Relaxed structures from a DFT study of interstitial Ag in TeO2 (P41212)

They can include metastable forms and reference structures, such as a clean host or a free molecule. Learned potentials proposed many of the starting structures, and made any amorphous part.

A periodic cell (AgO64Te32, charge +2, atomic moments summing to 0.9 μB), relaxed in r2SCAN with forces of up to 0.17 eV/Å left:
97
Lattice="0 9.6885 -7.7035 9.6885 0 -7.7035 -9.6885 0 -7.7035" pbc="T T T"
O -1.277 9.005 -20.688
O 1.129 7.927 -19.788
Te -0.165 9.536 -19.252
O 4.182 8.511 -18.03
O -0.644 8.364 -17.85
Te -2.279 7.108 -17.355
Te 2.37 7.042 -17.199
O -3.609 5.544 -16.774
O 1.202 5.489 -16.799
O -1.163 6.571 -15.919
O 3.603 6.621 -15.855
Te 0.035 0.134 -15.396
Te -4.717 5.032 -15.352
Te 0.064 4.95 -15.35
Te 4.972 4.978 -15.376
O -2.949 8.562 -15
O -3.112 3.685 -14.858
O 1.701 3.692 -14.906
O 1.708 8.518 -14.883
O 6.581 8.521 -14.928
O -8.026 8.561 -14.942
O 0.604 1.287 -14.026
O 0.616 6.088 -13.977
O 5.485 6.128 -13.978
O -4.148 6.179 -13.945
Te -2.487 2.452 -13.606
Te -7.519 7.416 -13.551
Te -2.358 7.471 -13.592
Te 2.233 2.56 -13.498
Te 2.288 7.4 -13.478
Te 7.106 7.394 -13.497
O -1.142 9.024 -13.06
O -1.314 4.099 -12.958
O 3.571 4.135 -12.975
O 3.596 8.953 -13.003
O -6.091 9.156 -13.003
O -6.037 3.961 -12.932
O -3.442 8.169 -12.198
O -3.61 2.821 -12.056
O 1.117 3.1 -12.078
O 6.003 3.086 -12.074
O 6.011 7.928 -12.064
O 1.185 7.935 -12.043
Ag -5.009 6.928 -11.734
Te 4.553 0.227 -11.58
Te -4.829 4.231 -11.542
Te -0.18 4.655 -11.547
Te 4.667 4.679 -11.541
Te -0.104 9.527 -11.542
Te 4.682 9.479 -11.544
O -1.826 5.935 -11.052
O -1.751 1.074 -11.005
O 2.949 1.202 -11.013
O 3.064 5.931 -11.027
O 7.933 5.936 -11.029
O -6.644 5.924 -10.881
O 4.183 8.312 -10.151
O -0.676 8.353 -10.19
O -5.428 3.261 -10.081
O -0.68 3.529 -10.121
O 4.159 3.513 -10.143
O 9.014 3.517 -10.141
Te 7.376 2.276 -9.69
Te -7.2 2.126 -9.607
Te -2.304 2.229 -9.623
Te -2.274 7.103 -9.645
Te 2.547 7.093 -9.639
Te 2.498 2.361 -9.536
O -3.666 0.691 -9.15
O 6.039 0.681 -9.185
O 1.221 0.736 -9.1
O -3.653 5.542 -9.116
O 1.256 5.471 -9.118
O -1.227 1.713 -8.17
O 3.632 1.742 -8.187
O 8.413 1.744 -8.187
O -1.166 6.549 -8.225
O 3.625 6.578 -8.168
O -6.161 1.54 -8.148
Te -4.693 0.093 -7.685
Te 0.098 0.131 -7.715
Te 4.989 0.108 -7.735
Te 0.127 4.953 -7.716
O -3.11 3.724 -7.197
O 1.751 3.661 -7.172
O 5.553 1.237 -6.342
O -4.168 1.295 -6.334
O 0.598 1.268 -6.293
O 0.686 6.11 -6.309
Te 2.215 2.448 -5.793
Te -2.567 2.571 -5.8
O -1.254 4.164 -5.287
O 1.154 3.055 -4.361
Te -0.147 4.657 -3.849
O 2.998 0.984 -3.313
O -1.746 1.11 -3.35
O 1.101 0.657 -1.464

A periodic cell (AgO32Te16, charge +2, atomic moments summing to 0.9 μB), relaxed in r2SCAN with forces of up to 0.15 eV/Å left:
49
Lattice="-9.6885 0 0 0 -9.6885 0 -4.8443 -4.8443 7.7035" pbc="T T T"
Te -4.662 -9.668 0.116
Te -4.668 -4.701 0.066
Te -0.053 -4.695 0.052
Te -9.775 -9.661 0.153
O -8.031 -6.038 0.424
O -8.058 -1.202 0.529
O -3.169 -6.001 0.554
O -3.017 -1.126 0.579
O -9.041 -8.475 1.397
O -4.171 -3.51 1.44
O -4.231 -8.419 1.46
O -9.044 -3.64 1.456
Te -7.39 -2.384 1.818
Te -7.431 -7.095 1.858
Te -2.631 -7.155 1.974
Te -2.552 -2.315 1.986
O -10.785 -10.323 2.328
O -6.133 -10.439 2.411
O -10.972 -5.549 2.444
O -6.166 -5.512 2.38
O -8.465 -11.514 3.317
O -8.567 -6.566 3.29
O -3.6 -11.378 3.397
O -3.739 -6.582 3.366
Te -9.526 -9.911 3.687
Te -9.783 -5.015 3.792
Te -5.123 -9.856 3.885
Te -5.097 -5.027 3.873
O -6.727 -8.642 4.412
O -11.587 -3.965 4.427
O -6.719 -3.819 4.418
O -11.486 -8.389 4.457
O -10.264 -10.986 5.049
O -5.585 -6.238 5.231
O -5.564 -11.068 5.264
O -10.221 -6.154 5.284
Ag -12.048 -10.102 5.603
Te -7.199 -12.341 5.825
Te -7.192 -7.434 5.798
Te -11.887 -7.082 5.786
Te -12.203 -12.714 5.896
O -8.462 -9.009 6.324
O -13.567 -8.888 6.295
O -13.504 -4.366 6.284
O -8.497 -4.188 6.362
O -10.997 -7.897 7.232
O -11.023 -13.036 7.293
O -6.081 -12.861 7.265
O -6.128 -7.942 7.303

A periodic cell (AgO64Te32, charge +2, atomic moments summing to 0.9 μB), relaxed in r2SCAN:
97
Lattice="0 9.6885 -7.7035 9.6885 0 -7.7035 -9.6885 0 -7.7035" pbc="T T T"
O -1.251 9 -20.726
O 1.133 7.888 -19.79
Te -0.146 9.511 -19.271
Te 4.63 9.552 -19.269
O -0.544 3.636 -17.856
O -0.657 8.36 -17.872
O 4.208 8.358 -17.872
Te -2.262 7.11 -17.35
Te 2.571 7.075 -17.354
O -3.594 5.515 -16.827
O 1.276 5.518 -16.833
O -1.201 1.858 -15.905
O 3.69 6.528 -15.924
O -1.166 6.566 -15.913
Te -4.703 5.003 -15.394
Te 0.172 4.996 -15.403
Te 4.874 4.864 -15.268
O -3.097 3.726 -14.872
O 1.785 3.69 -14.898
O -8.017 8.503 -14.908
O -3.071 8.549 -14.927
O 1.802 8.507 -14.949
O 6.539 8.559 -14.941
O 0.707 1.278 -13.989
O 0.734 6.117 -14.001
O 5.488 6.087 -14.01
O -4.161 6.162 -13.998
Te 2.379 7.369 -13.585
Te -2.582 2.526 -13.512
Te 2.332 2.541 -13.516
Te -7.429 7.377 -13.498
Te -2.557 7.41 -13.519
Te 7.12 7.451 -13.52
O -1.143 9.063 -13.092
O -1.167 4.03 -13.023
O -6.072 4.151 -13.016
O 3.638 4.157 -13.006
O -6.148 8.983 -12.991
O 3.592 9.002 -13
O -3.648 3.096 -12.063
O 1.25 3.069 -12.054
O 1.253 7.915 -12.127
O -3.602 8.016 -12.083
O 6.008 7.957 -12.094
O 6.02 3.096 -12.028
Te 0.111 9.475 -11.765
Te -0.089 4.561 -11.576
Te -4.979 4.65 -11.565
Te 4.696 9.528 -11.55
Te 4.698 4.688 -11.515
O -1.851 5.718 -11.057
O -6.601 5.94 -11.061
O 3.068 5.937 -11.051
O -1.766 1.061 -11.043
O 3.05 1.094 -11.025
O 7.943 5.948 -11.045
O -0.594 8.369 -10.388
O -0.595 3.424 -10.162
O -5.518 3.493 -10.182
O 4.157 8.365 -10.171
O 4.149 3.525 -10.145
Ag -2.339 9.296 -9.764
Te -2.278 2.213 -9.644
Te -7.121 2.261 -9.646
Te 2.507 2.26 -9.64
Te 7.537 2.643 -9.617
Te -2.447 6.658 -9.581
Te 2.551 7.084 -9.642
O 1.218 0.676 -9.169
O -8.419 0.665 -9.124
O -3.601 0.661 -9.134
O 5.864 0.856 -9.077
O -3.7 5.28 -9.118
O 1.237 5.49 -9.117
O -6.011 1.727 -8.212
O -1.193 1.687 -8.185
O -1.246 6.382 -8.197
O 3.658 6.584 -8.206
O 3.559 1.736 -8.15
Te -4.699 0.123 -7.704
Te 0.129 0.127 -7.729
Te -9.505 0.152 -7.69
Te 0.203 4.846 -7.687
Te 4.82 0.179 -7.642
O -3.163 3.66 -7.151
O 1.833 3.677 -7.217
O 0.726 1.247 -6.333
O -4.183 1.253 -6.274
O 5.412 1.303 -6.26
O 0.664 6.039 -6.293
Te -2.591 2.528 -5.753
Te 2.333 2.554 -5.775
O -1.251 4.154 -5.275
O 1.179 3.146 -4.41
Te -0.094 4.774 -3.946
O 3.053 1.1 -3.353
O -1.741 1.316 -3.224

A periodic cell (AgO32Te16, charge +3), relaxed in HSE06 with forces of up to 0.31 eV/Å left:
49
Lattice="-9.6885 0 0 0 -9.6885 0 -4.8443 -4.8443 7.7035" pbc="T T T"
Ag -4.754 -6.854 0.271
O -7.976 -5.92 0.549
O -3.019 -1.154 0.522
O -8.003 -1.035 0.557
O -3.135 -5.95 0.881
O -4.16 -8.521 1.133
O -9.157 -8.32 1.404
O -9.051 -3.48 1.353
O -4.332 -3.382 1.364
Te -7.568 -7.128 1.927
Te -7.477 -2.241 1.885
Te -2.511 -2.276 1.995
Te -2.247 -7.096 2.161
O -6.1 -10.376 2.384
O -5.982 -5.672 2.424
O -10.919 -10.474 2.458
O -10.876 -5.524 2.475
O -8.505 -11.456 3.4
O -3.659 -11.433 3.353
O -8.537 -6.531 3.413
O -3.477 -6.718 3.531
Te -5.045 -9.832 3.809
Te -4.972 -4.981 3.809
Te -9.804 -9.92 3.882
Te -9.792 -4.941 3.98
O -11.431 -8.508 4.298
O -6.586 -8.543 4.33
O -6.539 -3.771 4.293
O -11.454 -3.638 4.338
O -5.589 -10.998 5.198
O -5.412 -6.129 5.242
O -10.403 -10.924 5.335
O -10.494 -6.103 5.252
Te -12.174 -7.398 5.593
Te -7.047 -12.287 5.668
Te -12.102 -12.243 5.718
Te -7 -7.317 5.686
O -8.547 -4.361 6.14
O -13.345 -9.005 6.172
O -8.502 -8.854 6.213
O -13.309 -4.119 6.261
O -6.06 -12.813 7.143
O -11.06 -7.985 7.146
O -6.02 -7.947 7.144
O -11.011 -12.847 7.182
Te -9.668 -9.155 7.575
Te -9.467 -5.065 7.599
Te -14.413 -14.357 7.696
Te -14.406 -9.474 7.669

A periodic cell (AgO32Te16, charge +2, net moment 1 μB), relaxed in HSE06 with forces of up to 0.11 eV/Å left:
49
Lattice="-9.6885 0 0 0 -9.6885 0 -4.8443 -4.8443 7.7035" pbc="T T T"
Te -9.594 -9.524 0.014
Ag -4.806 -6.877 0.142
O -7.955 -5.929 0.545
O -2.938 -1.147 0.498
O -8.024 -1.05 0.563
O -3.082 -5.933 0.753
O -4.149 -8.55 1.249
O -9.122 -8.326 1.392
O -9.059 -3.494 1.376
O -4.292 -3.296 1.389
Te -7.531 -7.121 1.925
Te -7.48 -2.237 1.903
Te -2.5 -2.267 1.99
Te -2.304 -7.058 2.053
O -6.103 -10.39 2.4
O -6.001 -5.648 2.422
O -10.846 -5.518 2.425
O -10.898 -10.443 2.462
O -8.507 -11.454 3.405
O -3.625 -11.375 3.35
O -3.493 -6.657 3.449
O -8.523 -6.525 3.395
Te -5.043 -9.834 3.82
Te -4.959 -5.014 3.819
Te -9.83 -9.913 3.922
Te -9.815 -4.951 3.936
O -6.627 -8.57 4.343
O -6.548 -3.791 4.339
O -11.517 -3.707 4.29
O -11.433 -8.545 4.368
O -5.562 -11.01 5.203
O -5.405 -6.185 5.218
O -10.465 -6.111 5.229
O -10.417 -11.01 5.312
Te -12.136 -7.368 5.618
Te -12.127 -12.329 5.707
Te -7.065 -12.297 5.695
Te -7.034 -7.342 5.697
O -13.295 -8.979 6.238
O -8.542 -8.787 6.245
O -8.503 -4.288 6.204
O -13.399 -4.169 6.219
O -11.07 -13.008 7.117
O -6.028 -7.977 7.142
O -6.059 -12.801 7.175
O -11.024 -7.798 7.178
Te -9.71 -9.096 7.63
Te -14.397 -9.483 7.679
Te -9.411 -5.026 7.663

A periodic cell (AgO32Te16, charge +1), relaxed in HSE06:
49
Lattice="-9.6885 0 0 0 -9.6885 0 -4.8443 -4.8443 7.7035" pbc="T T T"
O -2.956 -1.261 0.445
O -3.013 -6.039 0.469
O -8.003 -1.156 0.501
O -8.114 -6.116 0.603
Ag -5.289 -6.775 0.992
O -3.958 -8.606 1.336
O -8.979 -3.586 1.41
O -4.163 -3.505 1.366
O -9.155 -8.525 1.453
Te -2.385 -7.02 1.93
Te -7.451 -2.256 1.918
Te -7.741 -7.257 2.037
Te -2.527 -2.302 1.977
O -6.168 -10.327 2.44
O -10.987 -5.383 2.422
O -10.994 -10.415 2.482
O -6.257 -5.563 2.638
O -3.664 -6.593 3.239
O -8.565 -11.462 3.344
O -3.733 -11.443 3.295
O -8.817 -6.662 3.425
Te -5.001 -9.839 3.811
Te -4.986 -4.935 3.841
Te -9.848 -9.881 3.862
Te -9.896 -4.921 3.896
O -6.508 -8.409 4.307
O -11.482 -3.605 4.294
O -11.4 -8.498 4.365
O -6.497 -3.641 4.38
O -10.368 -10.935 5.307
O -5.567 -10.887 5.261
O -10.532 -5.981 5.284
O -5.356 -6.045 5.314
Te -12.028 -7.404 5.725
Te -6.98 -7.299 5.729
Te -11.976 -12.287 5.798
Te -7.087 -12.26 5.8
O -8.347 -8.84 6.199
O -8.315 -4.266 6.231
O -13.149 -9.053 6.346
O -13.28 -4.14 6.29
O -10.814 -13.006 7.063
O -5.897 -7.911 7.129
O -10.819 -7.834 7.144
O -5.956 -12.803 7.186
Te -14.428 -14.438 7.635
Te -9.525 -9.279 7.551
Te -14.387 -9.506 7.683
Te -9.351 -4.897 7.662

A periodic cell (AgO32Te16, net moment 1 μB), relaxed in HSE06 with forces of up to 0.15 eV/Å left:
49
Lattice="-9.6885 0 0 0 -9.6885 0 -4.8443 -4.8443 7.7035" pbc="T T T"
Te -4.604 -9.677 0.009
Te -9.584 -4.658 0.006
Ag -5.336 -6.458 0.367
O -2.908 -5.976 0.504
O -7.979 -1.113 0.544
O -8.069 -6.001 0.629
O -3.119 -1.207 0.615
O -4.138 -8.39 1.293
O -9.1 -8.431 1.413
O -9.083 -3.496 1.398
O -4.29 -3.409 1.817
Te -2.45 -7.086 1.907
Te -7.449 -2.276 1.919
Te -7.578 -7.181 1.998
Te -2.583 -2.299 2.078
O -10.952 -10.393 2.429
O -6.004 -10.442 2.419
O -10.897 -5.518 2.428
O -6.193 -5.622 2.566
O -3.636 -6.582 3.279
O -8.483 -11.415 3.367
O -8.642 -6.631 3.431
O -3.532 -11.325 3.556
Te -4.973 -5.024 3.846
Te -9.863 -9.871 3.871
Te -5 -9.813 3.859
Te -9.869 -4.971 3.888
O -6.543 -8.408 4.165
O -11.561 -3.735 4.26
O -11.429 -8.544 4.443
O -6.54 -3.677 4.383
O -10.429 -11.076 5.179
O -5.616 -10.854 5.284
O -5.437 -6.155 5.28
O -10.444 -6.06 5.277
Te -7.107 -7.383 5.634
Te -12.055 -12.32 5.699
Te -7.127 -12.296 5.791
O -8.494 -8.92 5.818
Te -12.017 -7.388 5.767
O -8.36 -4.262 6.285
O -13.35 -4.191 6.257
O -13.218 -8.974 6.369
O -10.923 -13.056 7.005
O -6.097 -8.073 7.062
O -5.993 -12.823 7.188
O -10.843 -7.758 7.231
Te -9.28 -8.955 7.642
Te -14.433 -14.416 7.691

A periodic cell (AgO32Te16, charge -1), relaxed in HSE06 with forces of up to 0.12 eV/Å left:
49
Lattice="-9.6885 0 0 0 -9.6885 0 -4.8443 -4.8443 7.7035" pbc="T T T"
Te -4.653 -9.627 0.039
Te -9.568 -4.681 -0.001
Ag -5.36 -6.28 0.231
O -2.81 -5.972 0.486
O -8.05 -6.018 0.632
O -7.966 -1.126 0.573
O -3.214 -1.091 0.765
O -4.212 -8.288 1.282
O -9.085 -8.434 1.401
O -9.07 -3.513 1.391
Te -2.477 -7.095 1.903
Te -7.427 -2.306 1.926
Te -7.523 -7.177 1.999
O -4.402 -3.407 2
Te -2.72 -2.36 2.096
O -10.942 -10.48 2.426
O -5.968 -10.464 2.422
O -10.88 -5.549 2.445
O -6.221 -5.596 2.555
O -3.651 -6.542 3.262
O -8.446 -11.43 3.379
O -8.605 -6.643 3.434
O -3.511 -11.308 3.646
Te -9.862 -9.901 3.83
Te -4.987 -9.809 3.87
Te -9.859 -4.98 3.889
Te -5.012 -5.013 3.857
O -6.51 -8.402 4.099
O -11.557 -3.747 4.269
O -11.422 -8.534 4.433
O -6.582 -3.641 4.373
O -10.44 -11.101 5.151
O -5.632 -10.828 5.301
O -10.431 -6.064 5.278
O -5.548 -6.149 5.258
Te -7.167 -7.49 5.619
Te -12.06 -12.303 5.688
O -8.451 -9.077 5.678
Te -7.151 -12.285 5.807
Te -12.002 -7.405 5.781
O -13.322 -4.227 6.279
O -8.381 -4.247 6.319
O -13.164 -9.017 6.386
O -10.934 -12.989 7.025
O -6.022 -8.131 6.976
O -5.981 -12.847 7.157
O -10.816 -7.735 7.219
Te -9.132 -8.846 7.613
Te -14.425 -14.429 7.699

A periodic cell (AgO32Te16, charge +3), relaxed in DD-RSH-CAM with forces of up to 0.16 eV/Å left:
49
Lattice="-9.6885 0 0 0 -9.6885 0 -4.8443 -4.8443 7.7035" pbc="T T T"
Ag -4.753 -6.844 0.262
O -7.99 -5.888 0.581
O -3.027 -1.134 0.551
O -8.012 -1.001 0.587
O -3.157 -5.957 0.906
O -4.158 -8.508 1.11
O -9.038 -3.445 1.322
O -4.313 -3.374 1.332
O -9.147 -8.291 1.369
Te -7.596 -7.107 1.921
Te -7.499 -2.211 1.884
Te -2.532 -2.253 1.999
Te -2.265 -7.072 2.175
O -6.128 -10.385 2.414
O -5.993 -5.694 2.439
O -10.952 -10.485 2.486
O -10.902 -5.519 2.505
O -3.687 -11.423 3.324
O -8.534 -11.438 3.368
O -8.567 -6.518 3.38
O -3.484 -6.711 3.518
Te -5.067 -9.854 3.811
Te -4.991 -5.007 3.805
Te -9.829 -9.941 3.875
Te -9.818 -4.966 3.981
O -11.428 -8.527 4.326
O -6.518 -3.797 4.315
O -6.566 -8.562 4.356
O -11.441 -3.663 4.377
O -5.607 -11.023 5.168
O -5.427 -6.151 5.214
O -10.495 -6.126 5.234
O -10.415 -10.943 5.305
Te -12.147 -7.427 5.606
Te -12.082 -12.261 5.722
Te -7.025 -12.313 5.661
Te -6.975 -7.336 5.681
O -13.321 -8.993 6.209
O -8.48 -8.851 6.229
O -8.527 -4.362 6.165
O -13.286 -4.104 6.291
O -6.035 -12.829 7.11
O -11.029 -8.001 7.112
O -5.996 -7.954 7.117
O -10.997 -12.821 7.168
Te -9.646 -9.152 7.569
Te -9.436 -5.049 7.604
Te -14.391 -14.332 7.694
Te -14.387 -9.448 7.677

A periodic cell (AgO32Te16, charge +2, net moment 1 μB), relaxed in DD-RSH-CAM with forces of up to 0.19 eV/Å left:
49
Lattice="-9.6885 0 0 0 -9.6885 0 -4.8443 -4.8443 7.7035" pbc="T T T"
Te -9.578 -9.506 0.014
Ag -4.812 -6.862 0.143
O -2.938 -1.123 0.529
O -7.971 -5.899 0.581
O -8.035 -1.022 0.592
O -3.11 -5.934 0.766
O -4.158 -8.533 1.215
O -9.11 -8.3 1.355
O -9.047 -3.464 1.35
O -4.279 -3.271 1.356
Te -7.558 -7.102 1.923
Te -7.5 -2.21 1.903
Te -2.522 -2.24 1.993
Te -2.327 -7.03 2.053
O -6.13 -10.399 2.431
O -6.014 -5.673 2.442
O -10.872 -5.518 2.444
O -10.928 -10.453 2.496
O -3.652 -11.363 3.324
O -8.535 -11.441 3.374
O -3.501 -6.655 3.429
O -8.554 -6.511 3.364
Te -5.068 -9.859 3.827
Te -4.969 -5.047 3.816
Te -9.851 -9.937 3.923
Te -9.844 -4.974 3.929
O -11.509 -3.734 4.317
O -11.424 -8.564 4.402
O -6.611 -8.588 4.374
O -6.521 -3.823 4.362
O -5.583 -11.04 5.175
O -5.408 -6.21 5.192
O -10.475 -6.131 5.203
O -10.428 -11.034 5.289
Te -12.108 -7.395 5.634
Te -12.112 -12.361 5.712
Te -7.047 -12.328 5.684
Te -7.005 -7.358 5.697
O -8.479 -4.289 6.228
O -13.379 -4.169 6.248
O -13.267 -8.964 6.278
O -8.517 -8.762 6.27
O -11.038 -12.992 7.093
O -6.036 -12.818 7.14
O -5.998 -7.977 7.118
O -10.995 -7.802 7.153
Te -9.687 -9.07 7.623
Te -14.377 -9.456 7.685
Te -9.382 -5.015 7.663

A periodic cell (AgO32Te16, charge +1), relaxed in DD-RSH-CAM with forces of up to 0.11 eV/Å left:
49
Lattice="-9.6885 0 0 0 -9.6885 0 -4.8443 -4.8443 7.7035" pbc="T T T"
O -3.024 -6.019 0.494
O -2.947 -1.234 0.473
O -8.018 -1.127 0.538
O -8.134 -6.083 0.641
Ag -5.317 -6.762 0.964
O -3.959 -8.577 1.305
O -4.142 -3.472 1.335
O -9.148 -8.497 1.43
O -8.977 -3.557 1.387
Te -2.41 -6.996 1.93
Te -7.476 -2.232 1.922
Te -7.77 -7.235 2.035
Te -2.542 -2.275 1.976
O -11.014 -5.392 2.446
O -11.014 -10.419 2.51
O -6.193 -10.346 2.472
O -6.275 -5.591 2.657
O -3.691 -6.583 3.204
O -8.594 -11.448 3.318
O -3.75 -11.424 3.262
O -8.847 -6.654 3.394
Te -5.024 -9.863 3.814
Te -5.012 -4.962 3.833
Te -9.868 -9.902 3.866
Te -9.93 -4.944 3.896
O -6.496 -8.435 4.336
O -11.481 -3.635 4.314
O -11.391 -8.526 4.396
O -6.482 -3.667 4.4
O -5.577 -10.918 5.232
O -10.383 -10.964 5.278
O -5.362 -6.062 5.288
O -10.549 -6.013 5.256
Te -12.001 -7.435 5.735
Te -6.949 -7.314 5.726
Te -11.953 -12.317 5.798
Te -7.062 -12.287 5.795
O -8.322 -8.82 6.233
O -8.28 -4.258 6.255
O -13.256 -4.138 6.324
O -13.127 -9.042 6.384
O -10.783 -13.016 7.034
O -10.786 -7.854 7.116
O -5.867 -7.913 7.102
O -5.929 -12.811 7.158
Te -14.408 -14.414 7.642
Te -9.496 -9.259 7.555
Te -14.369 -9.478 7.688
Te -9.314 -4.879 7.662

A periodic cell (AgO32Te16, net moment 1 μB), relaxed in DD-RSH-CAM with forces of up to 0.18 eV/Å left:
49
Lattice="-9.6885 0 0 0 -9.6885 0 -4.8443 -4.8443 7.7035" pbc="T T T"
Te -4.58 -9.655 0.009
Te -9.557 -4.639 0.01
Ag -5.356 -6.436 0.368
O -2.914 -5.973 0.524
O -7.992 -1.088 0.58
O -3.107 -1.145 0.645
O -8.077 -5.974 0.67
O -4.138 -8.368 1.265
O -9.092 -8.41 1.384
O -9.073 -3.477 1.373
O -4.306 -3.34 1.768
Te -2.469 -7.069 1.909
Te -7.474 -2.255 1.923
Te -7.603 -7.17 1.998
Te -2.62 -2.266 2.067
O -6.044 -10.451 2.45
O -10.922 -5.535 2.449
O -10.969 -10.395 2.459
O -6.211 -5.65 2.59
O -3.66 -6.566 3.248
O -8.516 -11.414 3.345
O -8.665 -6.626 3.405
O -3.563 -11.315 3.53
Te -4.993 -5.052 3.84
Te -9.885 -9.903 3.872
Te -5.027 -9.839 3.861
Te -9.896 -4.996 3.883
O -6.529 -8.428 4.19
O -11.551 -3.763 4.285
O -6.528 -3.709 4.409
O -11.409 -8.573 4.477
O -10.451 -11.101 5.158
O -10.463 -6.086 5.246
O -5.629 -10.887 5.257
O -5.429 -6.168 5.252
Te -7.077 -7.408 5.639
Te -12.037 -12.356 5.703
Te -7.106 -12.324 5.789
O -8.461 -8.898 5.842
Te -11.993 -7.413 5.769
O -8.338 -4.253 6.313
O -13.321 -4.195 6.29
O -13.179 -8.971 6.411
O -10.887 -13.055 6.976
O -6.042 -8.076 7.029
O -5.966 -12.834 7.155
O -10.811 -7.751 7.198
Te -9.274 -8.936 7.636
Te -14.418 -14.396 7.693

A periodic cell (AgO32Te16, charge -1), relaxed in DD-RSH-CAM with forces of up to 0.17 eV/Å left:
49
Lattice="-9.6885 0 0 0 -9.6885 0 -4.8443 -4.8443 7.7035" pbc="T T T"
Te -4.64 -9.594 0.047
Ag -5.357 -6.259 0.243
O -2.825 -5.98 0.498
O -7.978 -1.098 0.609
O -8.035 -5.989 0.662
O -3.246 -1.039 0.825
O -4.217 -8.26 1.266
O -9.075 -8.401 1.371
O -9.069 -3.493 1.354
Te -2.502 -7.084 1.902
Te -7.454 -2.286 1.928
Te -7.545 -7.158 2.006
O -4.438 -3.346 1.957
Te -2.776 -2.33 2.1
O -10.961 -10.469 2.454
O -6.004 -10.486 2.45
O -10.908 -5.567 2.459
O -6.223 -5.628 2.57
O -3.665 -6.526 3.239
O -8.483 -11.44 3.358
O -8.624 -6.629 3.411
O -3.543 -11.306 3.644
Te -9.883 -9.925 3.836
Te -5.02 -9.84 3.873
Te -9.889 -5.005 3.881
Te -5.024 -5.04 3.851
O -6.507 -8.423 4.106
O -11.541 -3.766 4.286
O -6.579 -3.682 4.397
O -11.397 -8.558 4.459
O -10.459 -11.109 5.141
O -5.517 -6.168 5.233
O -10.452 -6.09 5.245
O -5.662 -10.855 5.278
Te -7.138 -7.523 5.613
Te -12.031 -12.335 5.685
O -8.425 -9.049 5.702
Te -7.13 -12.321 5.806
Te -11.978 -7.429 5.78
O -13.285 -4.221 6.308
O -13.117 -9.017 6.418
O -8.352 -4.25 6.359
O -5.979 -8.172 6.919
O -10.895 -12.979 6.998
O -5.949 -12.856 7.125
O -10.784 -7.728 7.19
Te -9.122 -8.805 7.606
Te -14.398 -14.402 7.7
Te -14.377 -9.515 7.696

A periodic cell (AgO32Te16, charge -1), relaxed in r2SCAN with forces of up to 0.17 eV/Å left:
49
Lattice="-9.6885 0 0 0 -9.6885 0 -4.8443 -4.8443 7.7035" pbc="T T T"
Te -4.686 -9.636 0.032
Te -9.575 -4.706 0.003
Ag -5.36 -6.279 0.244
O -2.816 -5.993 0.477
O -8.035 -6.021 0.632
O -7.955 -1.133 0.569
O -3.198 -1.069 0.763
O -4.245 -8.281 1.287
O -9.102 -8.439 1.399
O -9.088 -3.519 1.4
Te -2.47 -7.124 1.903
Te -7.413 -2.328 1.928
Te -7.509 -7.204 1.999
O -4.428 -3.37 1.996
Te -2.701 -2.352 2.088
O -10.927 -10.478 2.4
O -5.967 -10.452 2.419
O -10.884 -5.544 2.431
O -6.213 -5.604 2.567
O -3.639 -6.557 3.278
O -8.447 -11.443 3.384
O -8.611 -6.664 3.437
O -3.492 -11.297 3.653
Te -9.844 -9.889 3.824
Te -4.976 -9.789 3.871
Te -9.851 -4.971 3.882
Te -4.993 -4.999 3.865
O -6.511 -8.384 4.09
O -11.568 -3.746 4.26
O -11.428 -8.533 4.419
O -6.589 -3.647 4.375
O -10.428 -11.099 5.148
O -5.624 -10.816 5.307
O -10.426 -6.062 5.279
O -5.517 -6.144 5.285
Te -7.171 -7.469 5.623
Te -12.072 -12.285 5.686
O -8.448 -9.074 5.676
Te -7.171 -12.275 5.812
Te -12.019 -7.395 5.771
O -8.384 -4.256 6.317
O -13.314 -4.24 6.274
O -13.157 -9.036 6.383
O -10.932 -12.992 7.02
O -6.024 -8.128 6.981
O -5.978 -12.84 7.157
O -10.829 -7.718 7.23
Te -9.156 -8.857 7.627
Te -14.441 -14.451 7.692
